Computed values

Q: What does rev-vdW-DF2 give for Pd₂Se₃S (P2₁, #4) (+0.5% strain applied along the [010] axis)?
A: The lattice constant a is 5.783 Å, the unit-cell parameter b is 5.904 Å, the unit cell dimension c is 7.319 Å, the mass density is 6.403 g/cm³, the average nearest-neighbour interatomic distance is 2.359 Å and the minimum first-shell distance around S is 2.281 Å.

Q: What does DFT-LDA give for TiTaN₂ (P4/mmm, #123) (biaxial ε∥ = +0.8%, (001) plane)?
A: The lattice constant a is 3.052 Å, the unit cell dimension c is 4.258 Å, the mass density is 10.75 g/cm³, the average nearest-neighbour interatomic distance is 2.129 Å, the minimum first-shell distance around N is 2.129 Å and the longest N–X distance (X = first-shell neighbor) is 2.158 Å.

Q: What does r²SCAN give for TiSi₂O₆ (C2, #5) (-2% strain applied along the [010] axis)?
A: The lattice constant a is 9.347 Å, the unit-cell parameter b is 4.814 Å, the unit cell dimension c is 5.628 Å, the mass density is 2.624 g/cm³, the average nearest-neighbour interatomic distance is 1.640 Å and the minimum first-shell distance around Ti is 1.807 Å.

Task: estimate the PBE+D3(BJ) result for Bi8Se3S (P3m1).
Answer: lattice constant a 4.155 Å, unit cell dimension c 23.90 Å, mass density 9.018 g/cm³ and average nearest-neighbour interatomic distance 3.003 Å

Task: estimate the r²SCAN result for TiZr₆HfN₈ (P2/m, #10) (+3% strain applied along the [010] axis).
Answer: lattice constant a 5.524 Å, unit-cell parameter b 3.304 Å, unit cell dimension c 10.55 Å, mass density 7.747 g/cm³, average nearest-neighbour interatomic distance 2.248 Å and minimum first-shell distance around N 2.211 Å

Q: What does GGA-PBE give for BaAg2ZrTe4 (Cmm2) (+0.5% uniaxial strain along [010])?
A: The lattice constant a is 8.795 Å, the unit-cell parameter b is 10.66 Å, the unit cell dimension c is 6.086 Å, the mass density is 5.557 g/cm³, the average nearest-neighbour interatomic distance is 2.844 Å and the minimum first-shell distance around Ba is 3.320 Å.

Measurements on ZrSi2 (Cmcm) find a = 3.72, b = 14.76, c = 3.67 Å (diffraction, on the paper's own axes). Measurements on unstrained ZrSi2 (orthorhombic, Cmcm) find a density of 4880 kg/m³.
Task: estimate the GGA-PBEsol result for ZrSi₂ (zirconium disilicide) (Cmcm, #63) (biaxial ε∥ = +1%, (001) plane).
Answer: lattice constant a 3.709 Å, unit-cell parameter b 14.71 Å, unit cell dimension c 3.638 Å, mass density 4.930 g/cm³, average nearest-neighbour interatomic distance 2.571 Å and minimum first-shell distance around Si 2.408 Å

Task: estimate the PBE+U result for FeGd₃Si₃ (C2/m, #12).
Answer: lattice constant a 10.73 Å, unit-cell parameter b 4.179 Å, unit cell dimension c 13.70 Å and interaxial angle β in the conventional cell 111.6 deg

Q: What does GGA-PBE give for Bi4AsO4Br (C2/m)?
A: The lattice constant a is 12.93 Å, the unit-cell parameter b is 3.932 Å, the unit cell dimension c is 8.142 Å, the mass density is 8.718 g/cm³, the average nearest-neighbour interatomic distance is 2.445 Å and the interaxial angle β in the conventional cell is 104.0 deg.

Task: estimate the GGA-PBE result for TiZrSrBaO₆ (Pmmm, #47) (-0.8% strain applied along the [010] axis).
Answer: lattice constant a 4.123 Å, unit-cell parameter b 5.725 Å, unit cell dimension c 5.788 Å, mass density 5.592 g/cm³, average nearest-neighbour interatomic distance 2.177 Å and minimum first-shell distance around Sr 2.862 Å

Task: estimate the GGA-PBE result for NiCo₂Fe (Cmmm, #65) (biaxial ε∥ = -1%, (001) plane).
Answer: lattice constant a 4.945 Å, unit-cell parameter b 7.065 Å, unit cell dimension c 2.510 Å, mass density 8.803 g/cm³, average nearest-neighbour interatomic distance 2.472 Å and minimum first-shell distance around Fe 2.472 Å

Q: What does r²SCAN give for SnPbHg₂S₄ (Cmmm, #65)?
A: The lattice constant a is 8.049 Å, the unit-cell parameter b is 11.37 Å, the unit cell dimension c is 4.027 Å, the mass density is 7.710 g/cm³ and the average nearest-neighbour interatomic distance is 2.816 Å.

Q: What does GGA-PBE give for BiCuO₂ (P3m1, #156)?
A: The lattice constant a is 3.981 Å, the unit cell dimension c is 4.878 Å, the mass density is 7.552 g/cm³, the average nearest-neighbour interatomic distance is 2.125 Å, the minimum first-shell distance around Cu is 2.116 Å and the longest Cu–X distance (X = first-shell neighbor) is 2.338 Å.

Q: What does r²SCAN give for Hf₆CN₃ (Pm, #6)?
A: The lattice constant a is 5.577 Å, the unit-cell parameter b is 3.221 Å, the unit cell dimension c is 7.998 Å, the mass density is 13.37 g/cm³, the average nearest-neighbour interatomic distance is 2.266 Å and the interaxial angle β in the conventional cell is 103.4 deg.

Task: estimate the GGA-PBEsol result for ZnCu₃ (Pmmm, #47).
Answer: lattice constant a 2.587 Å, unit-cell parameter b 3.597 Å, unit cell dimension c 5.112 Å, mass density 8.936 g/cm³ and average nearest-neighbour interatomic distance 2.535 Å

Task: estimate the r²SCAN result for HgMgS₂ (R3m, #160) (biaxial ε∥ = +1.5%, (0001) plane).
Answer: lattice constant a 4.169 Å, unit cell dimension c 19.69 Å, mass density 4.858 g/cm³, average nearest-neighbour interatomic distance 2.490 Å, minimum first-shell distance around Hg 2.565 Å and longest Hg–X distance (X = first-shell neighbor) 2.577 Å